Task: estimate the DFT-PBEsol result for 9R-BaRuO3.
Answer: m_spin(Ru) 0.00 μ_B

Task: estimate the revPBE result for chalcopyrite CdGeP2 in I-42d.
Answer: high-frequency dielectric constant 12.9
In the lab, CdGeP2 (I-42d) shows an electronic permittivity of 9.85 (chalcopyrite).

Task: estimate the DFT-r2SCAN result for CdCl2-type NiCl2 in R-3m.
Answer: c 17.996 Å
Experiment gives it c = 17.335 Å (CdCl2 type).

Q: What does OFR2 give for MnPd in Pm-3m, #221?
A: The heat of formation is -0.36 eV per atom.

Task: estimate the DFT-r2SCAN result for rock-salt CaTe in Fm-3m, #225.
Answer: cell volume per atom 32.5 A^3/atom
Experiment gives it a volume of 31.93 Å³/atom (diffraction).

Q: What does r²SCAN+rVV10 give for orthorhombic YF3?
A: The lattice parameter a is 6.374 Å, the b lattice parameter is 6.837 Å and the c is 4.341 Å.
In experiments on YF3 (Pnma), a = 6.354, b = 6.854, c = 4.395 Å (diffraction, on the paper's own axes).

Q: What does revPBE give for Yb2Ni12P7 in P-6, #174?
A: The m_spin(Ni) is 0.00 μ_B.

Task: estimate the HSE06+D3 result for Sr3Cr2O8 in R-3m, #166.
Answer: magnetization M 0.15 Bohr magnetons per atom
When Sr3Cr2O8 (monoclinic, orbitally ordered, C2/c) is measured, the saturation moment per atom is 0.1515 μB (single crystal, in a saturating field, 1.5 K, pulsed high-field magnetisation).

Task: estimate the BEEF-vdW result for KEuSiS4 in P21, #4.
Answer: m_spin(Eu) 6.48 μ_B

Q: What does r²SCAN+rVV10 give for cubic Laves phase GdPt2?
A: The atomization energy per atom is 6.65 eV per atom.

Q: What does LAK give for NaYbS2 in R-3m, #166 (remark: in its own antiferromagnetic order)?
A: The magnetization M is 0.00 Bohr magnetons per atom.
When it is measured, the saturation moment per atom is 0.4 μB (in a saturating field, in the basal plane, high-field magnetization).

Task: estimate the PBE0 result for CaZn2N2 in P-3m1 (on the r2SCAN structure).
Answer: theoretical Eg (direct) 2.55 eV
In experiments on it, the band gap is 1.92 eV (trigonal, isostructural to CaMg2N2, ceramic, 300 K, photoluminescence).

Task: estimate the revPBE result for Ga2Sn2S5 in Pna21, #33.
Answer: cell volume per atom 26.5 A^3/atom
Experimentally, it has a volume of 23.33 Å³/atom (diffraction).

Q: What does optB88-vdW give for Ru?
A: The G (polycrystalline average) is 191 GPa, the E (polycrystalline average) is 476 GPa, the ν_iso is 0.246, the elastic stiffness coefficient c11 is 560 GPa, the elastic stiffness coefficient c12 is 184 GPa and the elastic stiffness coefficient c13 is 174 GPa.
In the lab, it shows a shear modulus of 173 GPa (hcp, 298 K, annealed), a Young's modulus of 475.8 GPa (single crystal, Hill average of measured single-crystal constants), a Poisson's ratio of 0.251 (hcp), a C11 of 563 GPa (hexagonal, single crystal, 298 K), a C12 of 188 GPa (hcp, 300 K) and a C13 of 168.2 GPa (hcp, single crystal, 298 K).

Q: What does B3LYP give for orthorhombic PdSe2 in Pbca, #61 (remark: it relaxed far from the starting structure)?
A: The theoretical electronic band gap is 2.36 eV.
When it is measured, the band gap is 0.4 eV (thermal gap).

Q: What does r²SCAN+D4 give for gray As?
A: The cell volume per atom is 22.1 A^3/atom.
In the lab, it shows a volume of 21.53 Å³/atom (diffraction).